Simulation summary

With HSE06, we obtain for CdIn<sub>2</sub>SiO<sub>6</sub> (No. 148) (remark: doubtful: it includes the strain energy of another functional's geometry) a formation energy from the elements of -1.74 eV/atom.
With r2SCAN+D3(BJ), we obtain for silicon phosphide (No. 160) (+3% uniaxial strain along [1-100]) a calculated band gap E<sub>g</sub> of 0.16 eV. Experiment gives unstrained SiP (Cmc21) a band gap of 1.71 eV.
Calculations on NbSn<sub>3</sub>S<sub>2</sub>Se<sub>6</sub> (No. 156) (on the lattice of NbMo3S2Se6) with r2SCAN+D3(BJ) (remark: without LO-TO splitting) yield an ω<sub>max</sub>(Γ) of 384 cm^-1.
Calculations on Cs2SrCdBi2 (P-4m2) (on the lattice of Cs2SrMgBi2) with HSE12 yield a calculated band gap E<sub>g</sub> of 0.80 eV.
With Stillinger-Weber (force field), we obtain for trigonal Hg6SSeTe4 (P3m1) a C44 of 14.35 GPa, a ν (Hill average) of 0.348, a longitudinal sound speed in the polycrystalline material of 2.902 km s⁻¹, an aggregate shear-wave velocity V<sub>S</sub> of 1.401 km s⁻¹ and a θ<sub>D</sub>^el of 149.1 K.
Calculations on BaCa<sub>2</sub>As<sub>2</sub> (No. 164) with PET-OMAD-S (machine-learned potential) yield a shear modulus (VRH average) of 20.13 GPa, an isotropic Young's modulus in the Voigt–Reuss–Hill (VRH) scheme of 50.94 GPa, a C11 of 64.55 GPa, a C12 of 28.40 GPa, a C13 of 25.46 GPa and a C33 of 44.35 GPa.
Calculations on Heusler HfPd<sub>2</sub>Sn (No. 225) (+1.6% biaxial strain in the (001) plane) with PBEsol yield a calculated band gap E<sub>g</sub> of 0.00 eV.
Calculations on L10 IrMn (+1.8% shear strain between [110] and [001]) with PBEsol+DMFT yield a calculated band gap E<sub>g</sub> of 0.00 eV.
Calculations on B<sub>4</sub>AlN<sub>2</sub>As<sub>3</sub> (No. 160) with r²SCAN yield a formation energy from the elements of -0.26 eV/atom.
Calculations on Ta3Nb3As3Sb2P (C2) (at 4 GPa) with r²SCAN yield a unit cell dimension a of 4.962 Å, a length of lattice vector b of 11.76 Å, a unit-cell parameter c of 7.804 Å, a density of 10.14 g/cm^3, an average nearest-neighbor distance of 2.594 Å and a shortest center-to-vertex distance in the Nb coordination polyhedron of 2.579 Å.
Calculations on TaNi<sub>2</sub> (No. 191) (on the lattice of MoNi2) with rMS-RPBEl yield a DOS within ~0.2 eV of E<sub>F</sub> of 1.112 states/eV per atom, a mean carrier speed at the Fermi energy of 3.832 10⁵ m/s and a maximum atom-resolved spin moment of 0.000 μ_B.
Calculations on ordered Cs<sub>0.5</sub>K<sub>0.5</sub>CaP (No. 99) with PBEsol yield a static relative permittivity of 14.6.
With LDA (VWN), we obtain for AsPTe<sub>3</sub> (No. 10) (remark: doubtful: the gap is so narrow that the bands may be crossed or inverted) a calculated band gap E<sub>g</sub> of 0.06 eV.
With r²SCAN, we obtain for B<sub>2</sub>CTe (No. 122) a calculated lowest direct band-gap energy E<sub>dir</sub> of 0.547 eV.
With HSEsol, we obtain for NaTaAs2 (I-42d) a volume per atom of 28.6 Å^3/atom.
Calculations on Co<sub>2</sub>Cd<sub>2</sub>Ge (No. 164) with PBEsol yield a volume per atom of 15.5 Å^3/atom.